Calculated properties

Compound  Symmetry  lab value  Method  Average volume per atom [Å^3/atom]
monoclinic PdPtCl<sub>6</sub>  #12  -  r2SCAN+rVV10  22
Mg3HfPt2  Pmc21  -  r2SCAN  18
triclinic C<sub>15</sub>H<sub>8</sub>ClNO<sub>2</sub>  #2  -  r2SCAN+rVV10  10
CuZn2TeO6  P21/c  -  r2SCAN+U  11
orthorhombic Na<sub>2</sub>BeCl<sub>4</sub>  #62  -  r2SCAN  23
monoclinic PS<sub>3</sub>F  #7  -  r2SCAN+rVV10  22
orthorhombic LaGaSi  #51  -  r2SCAN  23
monoclinic KMo<sub>2</sub>O<sub>2</sub>(PO<sub>4</sub>)(P<sub>2</sub>O<sub>7</sub>)  #15  volume 14.18 Å³/atom (diffraction)  r2SCAN+U  14